[SevenNet-l3i5+D3(BJ) (machine-learned potential)] PI3 (space group P63): atomic volume = 38 Å3/atom
[PBEsol] ZrMoN2 (space group P-6m2): atomic volume = 13 Å3/atom
[PBE] In2AlP3 (space group P3m1): atomic volume = 24 Å3/atom
[PBEsol] K2NiO2 (space group I4/mmm): atomic volume = 19 Å3/atom [lab value: volume = 20.06 Å³/atom (diffraction)]
[MACE-MPA-0 (machine-learned potential)] IrMn6N2Ni (space group P4/mmm), at 2.5 GPa: atomic volume = 11 Å3/atom
[PET-OMAD-S (machine-learned potential)] L10 NiZn (space group P4/mmm), -0.8% biaxial strain in the (001) plane: atomic volume = 11 Å3/atom [lab value: unstrained NiZn (P4/mmm): volume = 12.19 Å³/atom (diffraction)]
[EAM (force field)] Fe8PtNi3 (space group P-3m1), -0.75% uniaxial strain along [0001]: atomic volume = 12 Å3/atom
[PET-OMat-S (machine-learned potential)] Bi2Co3In2Pd3 (space group Pmm2): atomic volume = 19 Å3/atom